Computed values

N5Ta2V (space group C2/m, no. 12) was studied in r²SCAN, where its ΔEf equals -1.10 eV atom⁻¹.
Fe2WO6 (space group Cmc21) was studied in r²SCAN+U, where its calculated band-gap energy equals 2.37 eV.
MoNPSe3 (space group C2/m, no. 12) was studied in r²SCAN+rVV10, where its density equals 5.17 g/cm³, its energy above the convex hull of competing phases equals 63 meV per atom and its cohesive energy equals 4.19 eV atom⁻¹.
TiVZn6 (space group Fm-3m) was studied in r²SCAN, where its ΔEf equals -0.16 eV atom⁻¹.
Within r²SCAN+rVV10, AuBaNSr (space group Cmcm, no. 63) is found to have a bulk modulus of 49 GPa.
Within r²SCAN, the (10-11) NiAs-type nickel(II) telluride surface (space group P63/mmc, no. 194) is found to have an E_vac − EF of 4.71 eV.
BaCa4Te5 (space group I4/mmm, no. 139) was studied in r²SCAN+rVV10, where its average volume per atom equals 34.5 Å^3/atom.
Within r²SCAN+rVV10, As4BiCd4Tl (space group P2/m, no. 10) is found to have a shear modulus G of 25 GPa and a modulus of elasticity of 65 GPa.
Within r²SCAN+rVV10, LaNi2Au3Sb4 (space group Pm) is found to have an average volume per atom of 21.9 Å^3/atom.
Within r²SCAN+rVV10, GeOs2Ti (space group Fm-3m, no. 225) is found to have a ΔEf of -0.44 eV atom⁻¹.
Within r²SCAN, Pd2HfO5 (space group P-1) is found to have a ΔEf of -1.66 eV atom⁻¹.
BaF6MgV (space group P-31m, no. 162) was studied in r²SCAN+U, where its maximum on-site magnetic moment equals 2.27 Bohr magnetons, its net magnetization equals 0.00 T and its energy of the lowest non-ferromagnetic order relative to the ferromagnetic state equals -40 meV per magnetic atom.
Ga3N6NaSi2 (space group P31m, no. 157) was studied in r²SCAN, where its density equals 4.70 g/cm³ and its cohesive energy equals 4.91 eV atom⁻¹.
GaAsO4 (gallium arsenate) (space group Pnc2, no. 30) was studied in r²SCAN+rVV10, where its average volume per atom equals 9.3 Å^3/atom. As measured, GaAsO4 (P3121) has a volume of 13.61 Å³/atom (173 K, diffraction).
Within r²SCAN, Al2AuCr (space group P-3m1, no. 164) is found to have a density of 7.63 g/cm³, a cohesive energy of 3.87 eV atom⁻¹ and a density of states at the Fermi level of 0.284 per eV per atom.
Within r²SCAN, AlCr4 (space group R-3m, no. 166) is found to have a bulk modulus of 114 GPa.
Within r²SCAN, CN2Ti2V (space group R3m, no. 160) is found to have a ΔEf of -1.39 eV atom⁻¹.
BaCuO2 (barium cuprate) (space group Cmcm, no. 63) was studied in r²SCAN+U, where its ΔEf equals -1.88 eV atom⁻¹.
CaNiSnN2 (space group Pm) was studied in r²SCAN, where its density equals 6.44 g/cm³, its energy above the convex hull of competing phases equals 76 meV per atom, its cohesive energy equals 4.36 eV atom⁻¹ and its density of states at the Fermi level equals 0.24 per eV per atom.
Within HSE, GaMg2N4Sb (space group Pmn21, no. 31) is found to have a calculated band-gap energy of 2.64 eV.
Within r²SCAN, Ce3EuErN5 (space group Cm) (remark: 4f moments left out) is found to have a net magnetic moment μ of 0.84 Bohr magnetons per atom.
Ag3Ba3V4 (space group C2/m, no. 12) was studied in r²SCAN, where its density equals 5.75 g/cm³, its energy above the convex hull of competing phases equals 223 meV per atom, its cohesive energy equals 3.28 eV atom⁻¹ and its density of states at the Fermi level equals 0.74 per eV per atom.
Ge3SiTe5 (space group P21/c, no. 14) was studied in r²SCAN, where its net magnetic moment μ equals 0.00 Bohr magnetons per atom.
Within r²SCAN+rVV10, O3SScTa (space group P4/nmm, no. 129) is found to have a calculated direct band gap of 1.16 eV.
Within r²SCAN, B2RhSc3 (space group Pmmm, no. 47) is found to have a ΔEf of -0.77 eV atom⁻¹.
Within r²SCAN, Hf5Mn11Nb2Zr (space group Pm, no. 6) (remark: the magnetic order is undecided) is found to have a net magnetic moment μ of 0.09 Bohr magnetons per atom.
As2BaTi2 (space group I4/mmm, no. 139) was studied in r²SCAN, where its average volume per atom equals 23.6 Å^3/atom.
Within r²SCAN+U, BaCoPtO4 (space group P4/mbm) is found to have an average volume per atom of 17.1 Å^3/atom.
Mo2O7Sn (space group C2/c, no. 15) was studied in r²SCAN+rVV10 (remark: the magnetic order is undecided), where its net magnetic moment μ equals 0.02 Bohr magnetons per atom.
Within r²SCAN, Nb5Si2 (space group Cmmm, no. 65) is found to have a ΔEf of -0.47 eV atom⁻¹.
paramelaconite (Cu4O3) was studied in r²SCAN+U, where its E(lowest collinear) − E(spin spiral) equals 0.0 meV per magnetic atom, its spin-spiral turn angle between the closest neighbors that turn, measured from collinear alignment equals 0.00 deg and its spin rotation per unit length along the spiral propagation direction equals 0 ° per nm.
Within r²SCAN+rVV10, CoGeMo2Se6 (space group P1, no. 1) is found to have an average volume per atom of 21.5 Å^3/atom.